First-principles data

Formula  Space group  System  Theory  Remark  Result  observed
ZnCoB  P4/nmm  -  DFT-PBEsol  -  formation energy from the elements -0.11 eV per atom  -
Se  P2_1  -  AFQMC  -  crystal binding energy relative to isolated atoms 2.513 eV per atom  Se (P3121): cohesive energy = 2.35 eV per atom (sublimation energy)
Ti3Ir2NiZn3  P-62m  in the Ti3Ir2NiAl3 lattice  WC  doubtful: the average over energy may be far from the value at the Fermi level itself, and can even change the other way  D(E) averaged from about 0.2 eV below to about 0.2 eV above E_F 0.729 states/eV per atom  -
La2O3  R-3c  -  DFT-r2SCAN  without LO-TO splitting  highest optical phonon frequency at Γ 514 cm⁻¹  La2O3 (P-3m1): highest zone-centre phonon = 408 cm⁻¹ (single crystal, Raman spectroscopy)
W2Mn3CoGa2  I4mm  -  DFT-r2SCAN  -  D(E) averaged from about 0.4 eV below to about 0.4 eV above E_F 0.464 states/eV per atom; VRH shear modulus G 125.9 GPa; VRH Young's modulus 322.4 GPa; highest Γ-point phonon frequency of the simulation cell 324.9 cm⁻¹; VRH Poisson's ratio 0.281; polycrystalline P-wave velocity 5.848 km s⁻¹  -
CsRbHOCl  P1  under biaxial strain of +1.5% in the (001) plane, other dimensions fixed  DFT (LDA)  -  calculated E_g 2.87 eV  -
CoPt5  P4/mmm  -  PBEsol+DMFT  -  maximum long-time d-shell magnetic moment in the paramagnetic phase 1.497 μB; instantaneous d-shell moment (maximum over sites) 1.873 μB; mass enhancement factor 2.087  -
MgZnTe2  P-4m2  -  SCAN  -  calculated E_g 1.95 eV  -
ordered RaSr0.5Ca0.5Br4  C2/m  uniaxial [010] strain of +3%  r2SCAN+rVV10+SOC  -  E_strain 1.566 meV atom⁻¹; axial stress under uniaxial loading (tensile positive) 0.491 GPa  -
LaVO4  I4_1/a  -  PET-OMAD-S (machine-learned potential)  -  highest Γ-point phonon frequency of the simulation cell 803.5 cm⁻¹  -
ordered Ta0.5Nb0.5V2  F-43m  -  DFT-HSE06  -  bulk modulus B 216 GPa  -
Cu3Si  I4/mmm  -  DFT-PBEsol  -  calculated E_g 0.00 eV  -
Y3Zr3Sb5As  Cm  -  DFT-PBEsol  -  D(E) averaged from about 0.4 eV below to about 0.4 eV above E_F 0.478 states/eV per atom; VRH shear modulus G 41.71 GPa; VRH Young's modulus 107.4 GPa; highest Γ-point phonon frequency of the simulation cell 215.8 cm⁻¹; excess enthalpy over a mechanical mixture of R-3m YZrSb2 and R-3m YZrAs2 7.593 meV atom⁻¹; VRH Poisson's ratio 0.288  -
CaAgGaAl2  I4mm  -  DFT-HSE06  -  D(E) averaged from about 0.2 eV below to about 0.2 eV above E_F 0.283 states/eV per atom  -
PtPd2NiGe2  P-4m2  -  DFT-r2SCAN  -  atomic volume 14.7 Å^3/atom  -
TiPt3S6Se2  P3m1  -  r2SCAN+D3(BJ)  -  formation energy from the elements -0.75 eV per atom  -
PdAuNi2Sn8  I4/mmm  -  WC  doubtful: it includes the strain energy of another functional's geometry  excess enthalpy over a mechanical mixture of P4/mmm PdNiSn4 and P4/mmm AuNiSn4 2.141 meV atom⁻¹  -
CdHgSn2Se2  Pm  -  DFT-PBEsol  -  atomic volume 25.5 Å^3/atom  -
AuAlSe2  R-3m  -  M06-SX  -  calculated E_g 2.11 eV  -
NbW2TiC4  Cmm2  -  DFT-HSE06  -  D(E) averaged from about 0.2 eV below to about 0.2 eV above E_F 0.383 states/eV per atom  -
AuCu3Zn4  P4/mmm  +1.5% [100]/[001] shear strain  DFT-PBEsol  -  D(E) averaged from about 0.2 eV below to about 0.2 eV above E_F 0.251 states/eV per atom; E_strain 0.850 meV atom⁻¹; shear stress σ_s 1.356 GPa  -
Ba2IrNiO6  I4/mmm  in the Sr2IrNiO6 lattice  DFT-PBEsol  doubtful  magnetization M 0.49 μB/atom  -
NaZnAsO4  I-4  -  DFT-PBEsol  -  ε(0) 7.0  -
Sn3Ge2Pb7  Cm  -  PET-OMat-S (machine-learned potential)  -  formation energy from the elements 0.22 eV per atom  -
Ca2AlNbO6  I4/m  -  DFT-r2SCAN  -  atomic volume 11.1 Å^3/atom  -
Ir4N  Pm-3m  -  SevenNet-l3i5 (machine-learned potential)  -  atomic volume 13.6 Å^3/atom  -
4H-Cu  P63/mmc  -  r2SCAN+rVV10  -  atomic volume 11.3 Å^3/atom  Cu (Fm-3m): volume = 11.79 Å³/atom (293 K, diffraction)
HfTaSi  P4/nmm  -  DFT-r2SCAN  -  atomic volume 17.7 Å^3/atom  -
In5N2PAs2  R3m  -  DFT-HSE06  -  atomic volume 22.3 Å^3/atom  -
Lu2Si2O7  P2_1/c  -  DFT-PBEsol  -  calculated E_g 4.78 eV  Lu2Si2O7 (C2/m): optical gap = 7.15 eV (10 K, exciton peak in synchrotron VUV luminescence excitation)
CdHg3O4  Pm  -2% biaxial strain in the (010) plane  r2SCAN+D3(BJ)  -  unit cell dimension a 3.406 Å; unit cell dimension b 5.375 Å; cell parameter along the c axis 6.703 Å; mass density 10.72 g/cm3; average nearest-neighbor distance 2.039 Å; shortest bond length from O to its first coordination sphere 1.996 Å  -
TiZr3SSe7  P3m1  -  HSEsol  -  calculated E_g 0.65 eV  -